Simulation summary

B2 SiCo; revPBE; magnetization M: 0.32 μB/atom
body-centered cubic Sr, under biaxial strain of +1.6% in the (001) plane, other dimensions fixed; DFT (PBEsol); near-Fermi-level density of states (DOS, window half-width ≈ 0.2 eV): 1.196 states/eV per atom; elastic strain energy: 1.694 meV/atom; avg. in-plane stress (+ = tension): 0.395 GPa
GaSe, two-dimensional crystal; DFT (PBE); effective mass of electrons: 0.26 m0
hexagonal-diamond Ge in P63/mmc; GFN1-xTB (tight binding); elastic modulus C44: 27.03 GPa; Poisson's ratio (Voigt–Reuss–Hill average): 0.303; empirically predicted hardness H_V: 4.774 GPa; polycrystalline P-wave velocity: 4.756 km/s; polycrystalline shear wave velocity: 2.526 km/s; elastic Debye temperature θ_D: 290.0 K [experiment: Ge (Fd-3m): Poisson's ratio 0.27 (298 K), Knoop hardness 7.65 GPa, longitudinal speed of sound 5.41 km/s, transverse speed of sound 3.26 km/s, Debye temperature 362 K]
cubic MoC in Fm3̄m, #225; DFT (PBEsol); near-Fermi-level density of states (DOS, window half-width ≈ 0.2 eV): 0.616 states/eV per atom; average band velocity magnitude at E_F: 6.029 10⁵ m/s; G_Hill: 173.2 GPa; isotropic Young's modulus in the Voigt–Reuss–Hill (VRH) scheme: 448.1 GPa; elastic modulus C11: 729.0 GPa; elastic modulus C12: 178.8 GPa
Cu3TaTe3Se in R3m; DFT (PBEsol); volume per atom: 24.4 A^3/atom
GeSe, two-dimensional crystal; DFT-LDA; IP: 4.40 eV
hcp Nb; r2SCAN meta-GGA; volume per atom: 18.5 A^3/atom [experiment: Nb (Im-3m): volume 17.98 Å³/atom (diffraction)]
Sn4BNS2 in P-3m1; PET-OMat-S (machine-learned potential); B_0: 31 GPa
tetragonal V₂Ti₂GeSi in P4mm, #99; DFT (PBE); near-Fermi-level density of states (DOS, window half-width ≈ 0.2 eV): 0.585 states/eV per atom
β-quartz GeO₂, at 6 gigapascals; DFT (PBE); volume per atom: 16.0 A^3/atom [experiment: GeO2 (P42/mnm) at ambient pressure: volume 9.26 Å³/atom (diffraction)]
tetragonal GeHf₅N₈ in I4̄, #82, (001) biaxial strain, ε = -2.25%; DFT (PBE); volume per atom: 14.8 A^3/atom